Computed values

With GW (G0W0 from PBE), we obtain for AlCu$_{2}$InO$_{4}$ (aluminum copper indium oxide) in P$\bar{3}$m1 a computed minimum direct energy gap of 2.587 eV.
With r2SCAN, we obtain for the Ru-Ni-Al compound RuNiAl$_{2}$ in Fm$\bar{3}$m a mean density of states in a window of roughly ±0.2 eV centred on E$_{F}$ of 0.378 states/eV per atom, an average Fermi velocity of 4.436 10⁵ m/s, a Hill-averaged shear modulus G$_{H}$ of 100.8 GPa, a Young's modulus (Voigt–Reuss–Hill average) of 258.7 GPa, a C$_{11}$ of 291.6 GPa and a C$_{12}$ of 152.6 GPa.
Experimentally, unstrained ZrB2 (P6/mmm) has a Poisson's ratio of 0.11 (polycrystal) and a Debye temperature of 585 K (calorimetric, low temperature, acoustic modes only convention, low-temperature heat capacity). Experimentally, unstrained ZrB2 (hexagonal, P6/mmm) has a C33 of 436 GPa and a C44 of 248 GPa. With PBE, we obtain for ZrB2 in P6/mmm (on the lattice of TaB2) a C$_{33}$ of 644.8 GPa, a C$_{44}$ of 367.1 GPa, a Poisson's ratio (Hill) of 0.177, a longitudinal sound velocity v$_{l}$ (polycrystalline) of 10.72 km/s, a polycrystalline transverse sound velocity of 6.720 km/s and a Θ$_{D}$ (elastic) of 1054 K.
Calculations on lead selenide (PbSe) in Cmcm (under uniaxial strain of +1.2% in the [100] direction) with LDA yield a wavenumber of the lowest-lying optical phonon at the Brillouin zone centre (negative if imaginary) of 33.11 1/cm.
Calculations on GaAl$_{4}$PAs$_{4}$ in R3m (biaxial ε$_{∥}$ = +1%, (0001) plane) with PBE yield a unit cell dimension a of 4.062 angstrom, a lattice parameter c of 49.00 angstrom, a calculated density of 3.617 g/cm3, a ⟨d$_{NN}$⟩ of 2.461 angstrom, a minimum distance from As to its nearest neighbors of 2.479 angstrom and a longest As bond length in the first coordination shell of 2.489 angstrom.
With PBE+D3(BJ), we obtain for WMoSe$_{4}$ (tungsten molybdenum selenide) in P$\bar{6}$m2 (biaxial ε$_{∥}$ = +1.5%, (0001) plane) a unit cell dimension a of 3.329 angstrom, a lattice parameter c of 12.68 angstrom, a calculated density of 8.127 g/cm3, a ⟨d$_{NN}$⟩ of 2.542 angstrom, a minimum distance from Se to its nearest neighbors of 2.538 angstrom and a longest Se bond length in the first coordination shell of 2.545 angstrom.
In the lab, InN (wurtzite, P63mc) shows a band gap of 0.7 eV (298 K, approximate). Calculations on rock-salt indium nitride in Fm$\bar{3}$m with r2SCAN yield a computed minimum direct energy gap of 1.249 eV.
With vdW-DF-C09, we obtain for Tl$_{4}$Ga$_{4}$SSe$_{7}$ in Pm a mean atomic volume of 27.4 Å3/atom.